DFT results

Q: What does PBE give for a two-dimensional (2D) nanosheet of moly disulfide (MoS2)?
A: The electron affinity (EA) is 4.30 eV.

Task: estimate the WC result for B2 RuZr (at 12 GPa).
Answer: mean density of states in a window of roughly ±0.2 eV centred on EF 0.296 states/eV per atom, mean Fermi velocity ⟨vF⟩ 6.633 10⁵ m/s, intraband plasma frequency ωp (isotropic average) 5.183 eV and product of resistivity and electron mean free path, averaged over directions 14.74 10⁻¹⁶ Ω m²

Task: estimate the PBEsol result for ScInN2 [R-3m].
Answer: electron band mass 0.70 m₀

Q: What does GFN1-xTB (tight binding) give for fluorite-type CoSi2 [Fm-3m] (+1.2% uniaxial strain along [111]) (remark: without LO-TO splitting)?
A: The ω_max(Γ) is 335 cm-1.

Task: estimate the PBE result for ordered PbTe0.5Se2.5 [C2/c].
Answer: calculated smallest direct gap 0.513 eV

Task: estimate the PBEsol result for 10H-zinc monosulfide [P63mc] (uniaxial strain ε = +3% along [11-20]).
Answer: mean atomic volume 19.4 A^3/atom
Measurements on unstrained ZnS (10-layer polytype, P63mc) find a volume of 19.76 Å³/atom (diffraction).

Task: estimate the RPBE result for NbO8TaY2 [P2] (uniaxial strain ε = +1.5% along [010]).
Answer: calculated smallest direct gap 3.796 eV

Task: estimate the HSE06@PBE result for CdGa4MgO8 [F-43m] ((001) plane strained biaxially by +1%).
Answer: calculated bandgap 3.54 eV

Task: estimate the PBEsol result for CGe4Si4Ta [Cm].
Answer: mean atomic volume 18.9 A^3/atom

Task: estimate the PBEsol result for zircon-type scandium(III) phosphate [I41/amd] (remark: without LO-TO splitting).
Answer: ω_max(Γ) 1055 cm-1

Q: What does LDA give for B2 MnNi ((001) plane strained biaxially by +1%)?
A: The mean atomic volume is 11.4 A^3/atom.
In experiments on unstrained MnNi (Pm-3m), the volume is 13.23 Å³/atom (diffraction).

Task: estimate the LDA result for NaCl-type indium(II) telluride.
Answer: mean atomic volume 28.1 A^3/atom
In experiments on it, the volume is 29.22 Å³/atom (diffraction).